formula, space group, system, theory, remark, result, lab value
SSeSn, #156, -, HSE, -, calculated widest gap near the Fermi level 1.041 eV; calculated gap between filled and empty levels 1.041 eV, "SSeSn (alloy, P-3m1): band gap 1.59 eV (nanostructure, diffuse reflectance)"
MgO3Zn2, #44, -, r²SCAN, -, calculated widest gap near the Fermi level 1.982 eV; calculated gap between filled and empty levels 1.982 eV, "MgO3Zn2 (alloy, P63mc): band gap 3.99 eV (film, optical transmission)"
ordered Cd0.5Zn0.5S0.75Se0.25, #6, "substitutional In impurity at the Cd site (In_Cd) (next to 2 S and 2 Se), 12.5% In", mBJ, -, calculated widest gap near the Fermi level 2.204 eV; calculated gap between filled and empty levels 0.000 eV, -
ordered AlP0.25As0.75, #160, "substitutional Ge impurity at the P site (Ge_P), 1 in 4", r²SCAN, -, calculated widest gap near the Fermi level 1.447 eV; calculated gap between filled and empty levels 0.000 eV, -
α-Bi2O5Se, -, "neutral native O interstitial (O_i), 32-atom cell", PBE+D3, -, calculated widest gap near the Fermi level 2.876 eV; calculated gap between filled and empty levels 2.876 eV, -
Mo4Se4TeS3, Cm, "Sb substituting for Se (site 1 of 4), 1 in 8", r2SCAN+rVV10, "doubtful: the moment doesn't fit the electron count, so bands are partly filled on this k-mesh", calculated widest gap near the Fermi level 0.592 eV; calculated gap between filled and empty levels 0.000 eV, -
YIn2GaO6, R3, -, HSE03, -, calculated widest gap near the Fermi level 3.266 eV; calculated gap between filled and empty levels 3.266 eV, -
ordered Zr0.25Ti0.75O2, #65, "neutral Zr vacancy defect (Vac_Zr), 48-atom cell", r²SCAN, -, calculated widest gap near the Fermi level 1.966 eV; calculated gap between filled and empty levels 0.000 eV, -
Rb3K3Au2O2, P-4m2, -, HSE06@PBE, -, calculated widest gap near the Fermi level 1.523 eV; calculated gap between filled and empty levels 1.523 eV, -
LiNa2S6Sc3, #10, "substitutional Zr impurity at the Sc site (Zr_Sc) (site 1 of 2), 1 in 6", HSE, -, calculated widest gap near the Fermi level 0.613 eV; calculated gap between filled and empty levels 0.000 eV, -
Y2GeSiO7, Cm, -, GGA-PBE, -, calculated widest gap near the Fermi level 4.569 eV; calculated gap between filled and empty levels 4.569 eV, -
Mg3CdZn2O6, P3m1, -, HSE06@PBE, -, calculated widest gap near the Fermi level 2.640 eV; calculated gap between filled and empty levels 2.640 eV, -
Li4O4Si, #2, "substitutional N impurity at the O site (N_O) (site 2 of 4), 1 in 16", r²SCAN, -, calculated widest gap near the Fermi level 3.233 eV; calculated gap between filled and empty levels 1.224 eV, -
Ga4AlP5, R3m, -, DFT-LDA, -, calculated widest gap near the Fermi level 1.429 eV; calculated gap between filled and empty levels 1.429 eV, -
Rh2O3(III)-type In2O3, -, -, r2SCAN+rVV10, -, calculated widest gap near the Fermi level 1.663 eV; calculated gap between filled and empty levels 1.663 eV, "In2O3 (cubic bixbyite, Ia-3): band gap 2.9 eV"
BiSbTe3, -, "S substituting for Te (next to 1 Bi and 2 Sb) in a sheet, 1 in 12", GGA-PBE, -, calculated widest gap near the Fermi level 0.799 eV; calculated gap between filled and empty levels 0.799 eV, -
wurtzite AlN, P63mc, "In substituting for Al, 1 in 18", r2SCAN+rVV10, -, calculated widest gap near the Fermi level 4.246 eV; calculated gap between filled and empty levels 4.246 eV, "undoped AlN (adamantine, P63mc): band gap 6.2 eV (300 K)"
α-AlHO2, -, -, HSE, -, calculated widest gap near the Fermi level 7.871 eV; calculated gap between filled and empty levels 7.871 eV, -
Mo2SSe3, P3m1, "neutral S-on-Se antisite (site 1 of 3), 24-atom cell", GGA-PBEsol, -, calculated widest gap near the Fermi level 0.649 eV; calculated gap between filled and empty levels 0.649 eV, -
Ge2Si, #12, "neutral Ge-on-Si antisite (Ge_Si) (next to 2 Ge and 2 Si), 36-atom cell", GFN1-xTB (tight binding), -, calculated widest gap near the Fermi level 0.207 eV; calculated gap between filled and empty levels 0.207 eV, -
Al3As5In3P, #156, "neutral As-on-In antisite (As_In) (site 3 of 3), 36-atom cell", GGA-PBE, -, calculated widest gap near the Fermi level 0.543 eV; calculated gap between filled and empty levels 0.543 eV, -
ordered In0.5Ga0.5S0.5Se0.5, #156, "substitutional Sb impurity at the S site (Sb_S) (next to 3 Ga), 12.5% Sb", DFT-LDA, "doubtful: the moment doesn't fit the electron count, so bands are partly filled on this k-mesh", calculated widest gap near the Fermi level 0.205 eV; calculated gap between filled and empty levels 0.000 eV, -
NaO, P-62m, "neutral Na vacancy (site 2 of 2), 36-atom cell", GGA-PBE, -, calculated widest gap near the Fermi level 1.930 eV; calculated gap between filled and empty levels 0.000 eV, -
InN3ScY, #44, "neutral H interstitial defect (H_i), 30-atom cell", SCAN, -, calculated widest gap near the Fermi level 1.712 eV; calculated gap between filled and empty levels 0.000 eV, -
NaSbSeTe, #160, "neutral Se-on-Sb antisite (Se_Sb), 28-atom cell", HSE, doubtful, calculated widest gap near the Fermi level 0.451 eV; net spin moment of the cell 1 μB, -
O3SnZn, #155, "substitutional Bi impurity at the Sn site (Bi_Sn), 1 in 8", DFT-LDA, -, calculated widest gap near the Fermi level 0.859 eV; calculated gap between filled and empty levels 0.000 eV, O3SnZn (phase not stated): band gap 3.5 eV (1e+20 carriers per cm³)
2H-CSi, -, "neutral C-on-Si antisite (C_Si), 36-atom cell", HSEsol, -, calculated widest gap near the Fermi level 3.081 eV; calculated gap between filled and empty levels 3.081 eV, "undoped CSi (2H, P63mc): band gap 3.2 eV"
CaLa2S4, #122, "substitutional Se impurity at the S site (Se_S), 1 in 16", HSE06@PBE, -, calculated widest gap near the Fermi level 3.193 eV; calculated gap between filled and empty levels 3.193 eV, "undoped CaLa2S4 (Th3P4 type, I-43d): band gap 2.7 eV (powder)"
ordered Cd0.25Hg0.5Zn0.25Te, #82, "substitutional Bi impurity at the Cd site (Bi_Cd), 1 in 4", GGA-PBEsol, -, calculated widest gap near the Fermi level 0.296 eV; calculated gap between filled and empty levels 0.000 eV, -
α-quartz GeO2, -, -, r2SCANh, -, calculated widest gap near the Fermi level 4.813 eV; calculated gap between filled and empty levels 4.813 eV, "band gap 6.6 eV (hexagonal, quartz type)"
ordered In0.8Al0.2As, #8, -, PBE0, -, calculated widest gap near the Fermi level 1.153 eV; calculated gap between filled and empty levels 1.153 eV, -
ordered Ge0.1Si0.9, #160, -, GGA-PBE, -, calculated widest gap near the Fermi level 0.529 eV; calculated gap between filled and empty levels 0.529 eV, -